| Compound | Space group | System | measured | Functional | Formation energy [eV/atom] |
|---|---|---|---|---|---|
| C | Fd-3m | - | formation enthalpy = 1.9 kJ/mol (diamond) | DFT-r2SCAN | 0.11 |
| Zn4Si2O7(OH)2·H2O | Imm2 | - | formation enthalpy = -2.003 eV/atom (298.15 K, melt solution calorimetry) | r²SCAN+rVV10 | -1.91 |
| bismuth oxyselenide | I4/mmm | - | formation enthalpy = -437.7 kJ/mol (298 K, temperature dependence of measured decomposition pressure) | r²SCAN+rVV10 | -1.11 |
| brannerite-type zinc metavanadate | - | - | - | DFT-PBEsol | -2.17 |
| K2Pd3Te4 | Fmmm | - | - | r²SCAN+rVV10 | -0.68 |
| Mg4Pt3Sb4 | P-43m | - | - | DFT-r2SCAN | -0.68 |
| Ti3Co3B2P | P-62m | - | - | DFT-r2SCAN | -0.76 |
| ZnSrNa2Sb2 | Pmn2_1 | - | - | DFT-r2SCAN | -0.71 |
| silver(III) fluoride | P2_12_12_1 | - | - | r²SCAN+rVV10 | -1.16 |
| SnN2H6Br2 | C2 | - | - | DFT-r2SCAN | -0.53 |
| GaSrGe | P3m1 | - | - | DFT-PBEsol | -0.57 |
| PSeCl | P2_1/c | - | - | HSE06+D3 | -0.34 |
| Ta2SrCl12 | I4_122 | spin-restricted | - | r²SCAN+rVV10 | -1.90 |
| HfSeS | F-43m | - | - | r²SCAN+rVV10 | -1.66 |
| LuIrC | P42/mmc | - | - | r²SCAN+rVV10 | -0.60 |
| CuGe2P2 | I-4 | - | - | DFT-PBEsol | 0.01 |
| Rb3(CN)2Br | P-3m1 | - | - | DFT-r2SCAN | -0.76 |
| YZrN2 | R-3m | - | - | DFT-r2SCAN | -1.97 |
| tetrathallium mercury hexaiodide | P4/mnc | - | - | r²SCAN+rVV10 | -0.64 |
| Pr3Ag2NaBr12 | P3 | - | - | r²SCAN+rVV10 | -1.72 |
| AlBiS3 | Ama2 | - | - | r²SCAN+rVV10 | -0.81 |
| PaIr2BeSi | I4mm | - | - | DFT-r2SCAN | -0.91 |
| PbBr2 | Pnnm | - | PbBr2 (Pnma): formation enthalpy = -278.7 kJ/mol (standard enthalpy quoted from a thermochemical table) | optB86b-vdW | -0.88 |
| anti-CdCl2-type Cs2O | R-3m | - | formation enthalpy = -345.9 kJ/mol (298 K, thermochemical tables) | r²SCAN+rVV10 | -1.20 |
| Nb3Sr2RbO10 | P4/mmm | - | - | DFT-HSE06 | -2.89 |
| RbAlO2 | I-42d | - | - | r²SCAN+rVV10 | -2.83 |
| HfCuNaSe3 | Cmcm | - | - | r²SCAN+rVV10 | -1.21 |
| ZnCu2SiTe4 | Pm | - | - | r²SCAN+rVV10 | -0.15 |
| calcium tetraborate | Pmn2_1 | - | CaB4O7 (amorphous): formation enthalpy = -790.48 kcal/mol | DFT-r2SCAN | -2.80 |
| Rh7Ti9 | Cm | - | - | DFT-r2SCAN | -0.71 |
| MgLi2Cl4 | Imma | - | - | DFT-r2SCAN | -2.12 |
| TlHS | P21 | - | - | HSE06+D3 | -0.26 |